Computed values

BaHf2O6Pb (space group P4/mmm) by r²SCAN -> computed smallest direct gap 4.074 eV
AlGa2InO6 (space group R3) by GGA-PBE -> computed smallest direct gap 2.572 eV
CdMg3Se4 (space group P-43m) by HSE06@PBE -> computed smallest direct gap 2.792 eV
AlGaO3 (space group R-3) by PW91 -> computed smallest direct gap 3.888 eV; vs measured: AlGaO3 (alloy, R-3c): band gap = 6.45 eV (film, XPS energy-loss onset)
Li2NbO6Ta (space group C2), (100) in-plane biaxial strain of +2% by SCAN -> computed smallest direct gap 4.286 eV
ZrTiO4 (space group Cmmm) by r2SCANh -> computed smallest direct gap 3.518 eV; vs measured: ZrTiO4 (alloy, Pbcn): band gap = 3.65 eV (diffuse reflectance at room temperature)
GaIn2P3 (space group I-4m2) by DFT-LDA -> computed smallest direct gap 0.500 eV
InAl3P2As2 (space group P3m1), on the lattice of GaAl3P2As2 by GW (G₀W₀@PBEsol) -> computed smallest direct gap 1.724 eV
CsCl-type CsH (space group Pm-3m) by GW (G₀W₀@LDA) -> computed smallest direct gap 4.483 eV; vs measured: CsH (Fm-3m): band gap = 4.4 eV (at zero pressure)
O2Ti-II, (100) in-plane biaxial strain of -2% by GFN1-xTB (tight binding) -> computed smallest direct gap 1.994 eV; vs measured: unstrained O2Ti (anatase, I41/amd): smallest direct gap = 3.98 eV (experiment quoted from earlier work)
S2Sn (space group P4_2/nmc) by B3LYP -> computed smallest direct gap 2.273 eV; vs measured: S2Sn (CdI2 type (C6), P-3m1): smallest direct gap = 2.88 eV (direct transition, optical absorption)
Mg3SeTe2 (space group P3m1), +1% biaxial strain in the (0001) plane by HSE06@PBE -> computed smallest direct gap 2.686 eV
GeSi (space group P3m1) by GW (G₀W₀@PBE) -> computed smallest direct gap 1.124 eV
As2S2Te (space group I4_1md), at the lattice parameters of Sb2S2Te by HSE06@PBE -> computed smallest direct gap 2.119 eV
NbS2Se2Tl3 (space group Fmm2) by HSE06@PBE -> computed smallest direct gap 2.394 eV
CuZn2GaS4 (space group I-42m) by PBE+rVV10L -> computed smallest direct gap 1.345 eV
PdSbSc (space group F-43m), at the lattice parameters of ScNiSb by revPBE -> computed smallest direct gap 1.574 eV
alpha-CsI3Pb (space group Pm-3m), at p = 4 GPa by PW91 -> computed smallest direct gap 0.799 eV
AlGa3N4 (space group P3m1) by HSE06@PBE -> computed smallest direct gap 3.386 eV; vs measured: AlGa3N4 (alloy, P63mc): band gap = 3.95 eV (film, 106 nm, 300 K, spectroscopic ellipsometry)
GeN4Si2 (space group P2_1/m), (001) in-plane biaxial strain of -1% by GFN1-xTB (tight binding) -> computed smallest direct gap 3.971 eV
anatase-type SnO2 (space group I41/amd) by HSE06@PBE -> computed smallest direct gap 3.788 eV; vs measured: SnO2 (P42/mnm): band gap = 3.47 eV (298 K)
tetragonal BiBrO (space group P4/nmm) by GW (G₀W₀@PBE) -> computed smallest direct gap 3.531 eV; vs measured: smallest direct gap = 3.0 eV (293 K, optical absorption)
GeS2Sb2Te2, 2D sheet, biaxially strained in plane by -0.8% by rVV10 -> computed smallest direct gap 0.968 eV
AlInO4Zn (space group Imma) by r²SCAN -> computed smallest direct gap 2.775 eV